Calculated properties

Au$_{2}$CuSn$_{3}$ [#12] by BLYP (remark: without LO-TO splitting) => ω$_{max}$(Γ) 174 cm^-1
La$_{2}$ReO$_{5}$ [#85] by MACE-MPA-0 (machine-learned potential) (remark: without LO-TO splitting) => ω$_{max}$(Γ) 704 cm^-1
trigonal Te [P3221], +1.6% biaxial strain in the (0001) plane by r2SCAN+D3(BJ) (remark: without LO-TO splitting) => ω$_{max}$(Γ) 141 cm^-1 [experiment: unstrained Te (crystalline tellurium, P3121): highest zone-centre phonon 142 cm⁻¹ (Raman scattering)]
Mg$_{2}$SiO$_{4}$ [#164], -1% uniaxial strain along [0001] by PBEsol (remark: without LO-TO splitting) => ω$_{max}$(Γ) 970 cm^-1 [experiment: unstrained Mg2SiO4 (Fd-3m): highest zone-centre phonon 834 cm⁻¹ (Raman)]
TiW [#65] by EAM (force field) (remark: without LO-TO splitting) => ω$_{max}$(Γ) 285 cm^-1
Sr$_{2}$HfSnO$_{6}$ [#87], +1% uniaxial strain along [110] by LDA (remark: without LO-TO splitting) => ω$_{max}$(Γ) 808 cm^-1
Be$_{3}$C$_{2}$Ge [#194] by PET-OMat-S (machine-learned potential) (remark: without LO-TO splitting) => ω$_{max}$(Γ) 806 cm^-1
Ti$_{7}$C$_{3}$N$_{4}$ [#107] by PET-OMat-S (machine-learned potential) (remark: without LO-TO splitting) => ω$_{max}$(Γ) 620 cm^-1